monoclinic ordered InAs0.25Sb0.75 (space group Pm, monoclinic), neutral Sb-site vacancy (site 1 of 3), 32-atom cell
functional: HSE
theoretical widest band gap in the vicinity of the Fermi level: 0.346 eV
theoretical E_LUMO − E_HOMO: 0.000 eV

Sn2Ge4SeTe5 (space group P1)
functional: HSE
theoretical widest band gap in the vicinity of the Fermi level: 0.464 eV
theoretical E_LUMO − E_HOMO: 0.464 eV

tetragonal Rb2MnCl5Br (space group I4mm, tetragonal)
functional: DD-RSH-CAM
remark: doubtful
theoretical widest band gap in the vicinity of the Fermi level: 3.447 eV

cubic Rb2KCoH6 (space group Fm-3m, cubic), Sr incorporated on the Rb sublattice, 1 in 8
functional: LDA
theoretical widest band gap in the vicinity of the Fermi level: 1.445 eV
theoretical E_LUMO − E_HOMO: 0.000 eV

rhombohedral Pb2CdSnSe4 (space group R-3m, rhombohedral), neutral interstitial Cu, 32-atom cell
functional: HSE
theoretical widest band gap in the vicinity of the Fermi level: 0.437 eV
theoretical E_LUMO − E_HOMO: 0.000 eV

stannite-type Cu2HgSiTe4
functional: r2SCAN+rVV10
theoretical widest band gap in the vicinity of the Fermi level: 0.288 eV
theoretical E_LUMO − E_HOMO: 0.288 eV

cubic Mg2GeO4 (space group Fd-3m, cubic)
functional: HSE
theoretical widest band gap in the vicinity of the Fermi level: 5.236 eV
theoretical E_LUMO − E_HOMO: 5.236 eV
expt.: Mg2GeO4 (spinel, Fd-3m): optical gap = 5.1 eV (film, spectroscopic ellipsometry)

SbVO4 (space group I41md)
functional: r²SCAN
theoretical widest band gap in the vicinity of the Fermi level: 0.912 eV
theoretical E_LUMO − E_HOMO: 0.121 eV

NaYO2 (space group C2/c)
functional: GGA-PBEsol
theoretical widest band gap in the vicinity of the Fermi level: 4.314 eV
theoretical E_LUMO − E_HOMO: 4.314 eV

cubic ordered Zr0.75Ti0.25O2 (space group P-43m, cubic), N incorporated on the O sublattice (4-fold site), 6.25% N
functional: GGA-PBEsol
theoretical widest band gap in the vicinity of the Fermi level: 2.888 eV
theoretical E_LUMO − E_HOMO: 0.000 eV

monoclinic ordered Ga0.6Al0.4P0.4As0.6 (space group Cm, monoclinic), Pb incorporated on the Al sublattice (site 2 of 2), 1 in 6
functional: LDA
theoretical widest band gap in the vicinity of the Fermi level: 0.834 eV
theoretical E_LUMO − E_HOMO: 0.000 eV

double perovskite Sr2AlTaO6 (space group Fm-3m, cubic)
functional: TM
theoretical widest band gap in the vicinity of the Fermi level: 3.731 eV
theoretical E_LUMO − E_HOMO: 3.731 eV

tetragonal ordered Cd0.5Zn0.5S (space group I-4m2, tetragonal)
functional: HSE
theoretical widest band gap in the vicinity of the Fermi level: 2.462 eV
theoretical E_LUMO − E_HOMO: 2.462 eV

cubic perovskite SrSiO3, K incorporated on the Sr sublattice, 1 in 8
functional: HSE
theoretical widest band gap in the vicinity of the Fermi level: 4.618 eV
theoretical E_LUMO − E_HOMO: 0.000 eV

orthorhombic CsRbAs3 (space group Fmmm, orthorhombic), K incorporated on the Cs sublattice, 1 in 6
functional: DD-RSH-CAM
theoretical widest band gap in the vicinity of the Fermi level: 1.330 eV
theoretical E_LUMO − E_HOMO: 1.330 eV

HfSnPtSe6, Pb substituting for Sn in a sheet, 1 in 4
functional: HISS
theoretical widest band gap in the vicinity of the Fermi level: 1.330 eV
theoretical E_LUMO − E_HOMO: 1.330 eV

n = 2 Ruddlesden–Popper Sr3Ti2O7, Ba incorporated on the Sr sublattice (12-fold site), 1 in 6
functional: B1WC
theoretical widest band gap in the vicinity of the Fermi level: 3.242 eV
theoretical E_LUMO − E_HOMO: 3.242 eV
expt.: undoped Sr3Ti2O7 (I4/mmm): optical gap = 3.22 eV (taken as an indirect gap, at an unstated temperature, by photocurrent spectroscopy)

CaMg5Se6 (space group C2/m), neutral Mg vacancy (site 2 of 3), 36-atom cell
functional: HSE
theoretical widest band gap in the vicinity of the Fermi level: 3.104 eV
theoretical E_LUMO − E_HOMO: 0.000 eV

Sr2ZnSi2O7 (space group P-421m), Bi substituting for Si, 1 in 8
functional: DD-r2SCANH
remark: doubtful
theoretical widest band gap in the vicinity of the Fermi level: 4.170 eV

Al2B3N5 (space group Imm2), Ga substituting for B (site 2 of 2), 16.7% Ga
functional: HISS
theoretical widest band gap in the vicinity of the Fermi level: 5.129 eV
theoretical E_LUMO − E_HOMO: 5.129 eV

HfS2, Te incorporated on the S sublattice in a sheet, 1 in 24
functional: GGA-PBEsol
theoretical widest band gap in the vicinity of the Fermi level: 0.895 eV
theoretical E_LUMO − E_HOMO: 0.895 eV

monoclinic InGa5As5Sb (space group Pm, monoclinic)
functional: HSE
theoretical widest band gap in the vicinity of the Fermi level: 0.599 eV
theoretical E_LUMO − E_HOMO: 0.599 eV

Eu2OI2 (space group Ibam)
functional: PBE0
theoretical widest band gap in the vicinity of the Fermi level: 2.115 eV
theoretical E_LUMO − E_HOMO: 2.115 eV
highest spin moment of any atom: 6.798 μ_B

scheelite HfGeO4, H incorporated on the O sublattice, 1 in 16
functional: GGA-PBEsol
theoretical widest band gap in the vicinity of the Fermi level: 2.548 eV
theoretical E_LUMO − E_HOMO: 0.128 eV

CaTiP2O8 (space group C2/m)
functional: DD-r2SCANH
theoretical widest band gap in the vicinity of the Fermi level: 5.668 eV
theoretical E_LUMO − E_HOMO: 5.668 eV

monoclinic Hg6SeTe5 (space group P2, monoclinic), As incorporated on the Te sublattice (site 1 of 3), 1 in 10
functional: HSE
theoretical widest band gap in the vicinity of the Fermi level: 0.954 eV
theoretical E_LUMO − E_HOMO: 0.000 eV

rhombohedral In7Te10 (space group R32, rhombohedral), Pb incorporated on the In sublattice (site 1 of 3), 1 in 14
functional: AK13
theoretical widest band gap in the vicinity of the Fermi level: 0.764 eV
theoretical E_LUMO − E_HOMO: 0.396 eV

orthorhombic ordered Ba0.75Ca0.25Se (space group Cmmm, orthorhombic), Sb incorporated on the Se sublattice (next to 5 Ba and 1 Ca), 1 in 16
functional: GW (G0W0 from r2SCAN)
remark: doubtful
theoretical widest band gap in the vicinity of the Fermi level: 1.036 eV

HfZr2TiO8 (space group C2/m), neutral Hf-on-Zr antisite, 36-atom cell
functional: r2SCAN+rVV10
theoretical widest band gap in the vicinity of the Fermi level: 2.929 eV
theoretical E_LUMO − E_HOMO: 2.929 eV

triclinic K2GeSe3 (space group P-1, triclinic)
functional: PBEsol0
theoretical widest band gap in the vicinity of the Fermi level: 3.397 eV
theoretical E_LUMO − E_HOMO: 3.397 eV

LaFeAl2O6 (space group R3)
functional: HSE
remark: not the ground state
theoretical widest band gap in the vicinity of the Fermi level: 3.640 eV
theoretical E_LUMO − E_HOMO: 3.640 eV
highest spin moment of any atom: 4.153 μ_B

scheelite-type SrMoO4 (space group I41/a, tetragonal), Co incorporated on the Mo sublattice, 12.5% Co
functional: HSE
remark: doubtful: the run may have ended in a false, metastable or unconverged electronic or spin state
theoretical widest band gap in the vicinity of the Fermi level: 2.004 eV
theoretical E_LUMO − E_HOMO: 2.004 eV
total spin moment ms of the cell: 1 μ_B
highest spin moment of any atom: 0.554 μ_B